GW (G₀W₀@LDA) gives NaBiTeSe (space group P3m1) (superlattice with 1/1 periodicity) a calculated electronic band gap of 1.46 eV.
DFT (PBEsol) gives CdMgTe2 (space group I-42d) a formation energy per atom of -0.60 eV per atom.
DFT (PBE) predicts that Co2Ir2NiCu3 (space group P1) (superlattice with 2/2 periodicity) has a calculated electronic band gap of 0.00 eV.
LDA+SOC predicts that a nanosheet of ZrSeTe (bilayer, 180° twist, Se on top of Te) has a work function φ of 5.16 eV.
r2SCAN+D3(BJ) predicts that orthorhombic SiS2 has a mean atomic volume of 24.3 A^3/atom. Experiment gives it a volume of 24.65 Å³/atom (diffraction).
r2SCAN meta-GGA predicts that Mg2Zn2S3Te (space group Pmm2) (remark: doubtful: it includes the strain energy of another functional's geometry) has a formation energy per atom of -1.13 eV per atom.
r2SCAN+D3(BJ) predicts that a nanosheet of BiSbSe2Te (bilayer, 180° twist, Se on top of Te) (remark: doubtful: it includes the strain energy of another functional's geometry) has an interlayer binding energy of the bilayer of 0.298 J/m^2.
PET-MAD-S 1.6 (machine-learned potential) predicts that HfTiWMoSi4 (space group Pmm2) (1 + 1 superlattice) has a Debye temperature from elastic constants of 379.6 K.
DFT-LDA predicts that a nanosheet of Bi2SeTe2 (bilayer, 0° twist, Te atop Se) (remark: doubtful) has a conduction band minimum below the vacuum level of 5.26 eV.
DFT (PBEsol) predicts that Cd2SSe (space group P3m1) has an effective mass of electrons of 0.08 m_0.
DFT-LDA predicts that ZrHfTiPdSi4 (space group Pm) (superlattice with 1/1 periodicity) (remark: doubtful: it includes the strain energy of another functional's geometry) has a formation energy per atom of -0.69 eV per atom.
DFT-LDA gives wurtzite CdS a mean atomic volume of 24.1 A^3/atom. In experiments on it, the volume is 25.12 Å³/atom (diffraction).